{"formula": "tetragonal Zr4Ag", "sg": "I4/m, no. 87", "case": "(110) facet, film 10.0 angstroms in thickness", "xc": "r2SCAN", "surface energy γ [J/m²]": 2.23}
{"formula": "triclinic Zr5C3Sn2", "sg": "P-1, no. 2", "xc": "PBEsol", "D(E) averaged from about 0.4 eV below to about 0.4 eV above EF [states/eV per atom]": 0.297}
{"formula": "orthorhombic CoNi3Cu2", "sg": "Pmn21, no. 31", "xc": "r2SCAN", "lowest ω_opt(Γ) (< 0 if imaginary) [cm-1]": 60.33}
{"formula": "monoclinic Ag7CuAu", "sg": "Cm, no. 8", "xc": "optB86b-vdW", "remark": "doubtful: it includes the strain energy of another functional's geometry", "mixing energy relative to Ag7Cu2 and Ag7Au2 in the C2/m structure [meV atom⁻¹]": 0.572}
{"formula": "cubic magnesium orthogermanate", "sg": "Fd-3m, no. 227", "case": "beryllium-for-magnesium substitution, 1/8 substitution", "xc": "PBEsol", "ΔE_sub [eV]": 1.41}
{"formula": "trigonal Ag4CuIn", "sg": "P3m1, no. 156", "xc": "HSE06", "D(E) averaged from about 0.2 eV below to about 0.2 eV above EF [states/eV per atom]": 0.232}
{"formula": "tetragonal ordered AlAs0.25Sb0.75", "sg": "I-42m, no. 121", "xc": "OFR2", "atomic volume [Å³ per atom]": 27.4}
{"formula": "Ag2FeSnS4", "sg": "Pmn21", "expt.": "Ag2FeSnS4 (I-42m): volume 22.57 Å³/atom (diffraction)", "xc": "PET-OMat-S (machine-learned potential)", "remark": "not the ground state", "atomic volume [Å³ per atom]": 23.2}
{"formula": "monoclinic SrIrCuO5", "sg": "C2/c, no. 15", "case": "neutral oxygen vacancy (site 2 of 3), supercell size: 32 atoms", "xc": "PBEsol", "D(E) averaged from about 0.4 eV below to about 0.4 eV above EF [states/eV per atom]": 0.673, "spin polarization near EF [%]": -0.14, "total magnetic moment per cell [μB]": 0.333, "largest local magnetic moment (spin contribution) [μB]": 0.227}
{"formula": "monoclinic Hf2ZrTiTe8", "sg": "C2/m, no. 12", "case": "sheet, 1-layer slab", "xc": "HSE03", "D(E) averaged from about 0.2 eV below to about 0.2 eV above EF [states/eV per atom]": 0.222}
{"formula": "orthorhombic NbV2W3Mo6", "sg": "Cmmm, no. 65", "xc": "PET-OMAD-S (machine-learned potential)", "bulk modulus [GPa]": 243}
{"formula": "trigonal ordered Sn0.125Ge0.125Si0.75", "sg": "P3m1, no. 156", "case": "neutral silicon vacancy (site 5 of 6), 32-atom cell, μi = μi(pure element)", "xc": "r2SCAN", "formation energy E_f [eV]": 2.31}
{"formula": "rhombohedral Ag2TcBr6", "sg": "R-3, no. 148", "case": "sheet, 2-layer", "xc": "MS-B86bl", "WF [eV]": 5.75}
{"formula": "orthorhombic BaRhIn2", "sg": "Cmcm, no. 63", "xc": "PET-OMAD-S (machine-learned potential)", "ΔEf [eV/atom]": -0.47}
{"formula": "trigonal RhCoNiAl3", "sg": "P3m1, no. 156", "case": "(11-20) facet, film 6.1 angstroms in thickness", "xc": "PET-OMat-S (machine-learned potential)", "surface energy γ [J/m²]": 1.65}
{"formula": "Li2TlMnBr6", "sg": "P-1", "case": "neutral Br vacancy (site 2 of 3), 30-atom cell", "xc": "PBEsol", "calculated maximum bandgap in the neighbourhood of the Fermi energy [eV]": 0.849, "calculated HOMO-LUMO gap [eV]": 0.000}
{"formula": "tetragonal CaPt2Ga2", "sg": "P4/nmm, no. 129", "case": "(100) facet, film 6.1 angstroms in thickness", "xc": "r2SCAN", "surface energy γ [J/m²]": 1.13}
{"formula": "Ba3In2As2P2", "sg": "Cm", "xc": "SevenNet-0 (machine-learned potential)", "G_VRH [GPa]": 10.52, "isotropic Young's modulus in the Voigt–Reuss–Hill (VRH) scheme [GPa]": 28.16, "maximum zone-centre phonon frequency ω_max of the modelled cell [cm-1]": 266.5, "mixing energy relative to Ba3In2As4 and Ba3In2P4 in the C2/m structure [meV atom⁻¹]": 2.304, "Poisson's ratio (Hill)": 0.339, "aggregate compressional wave velocity VP [km s⁻¹]": 2.938}
{"formula": "monoclinic TiPtAg", "sg": "P2/m, no. 10", "xc": "r2SCAN+SOC", "D(E) averaged from about 0.4 eV below to about 0.4 eV above EF [states/eV per atom]": 0.780, "largest local magnetic moment (spin contribution) [μB]": 0.806, "magnitude of the largest atomic orbital magnetic moment [μB]": 0.023}
{"formula": "hexagonal Fr3As", "sg": "P63/mmc, no. 194", "case": "(0001) facet, film 5.7 angstroms in thickness", "xc": "r2SCAN", "conduction band minimum below the vacuum level [eV]": 1.70}
{"formula": "tetragonal Sr2Cu", "sg": "I4/mmm, no. 139", "case": "(110) facet, film 8.0 angstroms in thickness", "xc": "mBEEF", "WF [eV]": 2.60}
{"formula": "monoclinic Y5Fe2", "sg": "C2/c, no. 15", "xc": "r2SCAN", "atomic volume [Å³ per atom]": 24.9}
{"formula": "tetragonal Sr2CaAu2", "sg": "P4/mbm, no. 127", "case": "tantalum-for-calcium substitution, 1/6 substitution", "xc": "r2SCAN", "ΔE_sub [eV]": 3.46}
{"formula": "monoclinic W2S2SeTe", "sg": "Cm, no. 8", "case": "sheet, 1-layer slab", "xc": "PET-OMat-S+D3(BJ) (machine-learned potential)", "ΔEf [eV/atom]": -0.52}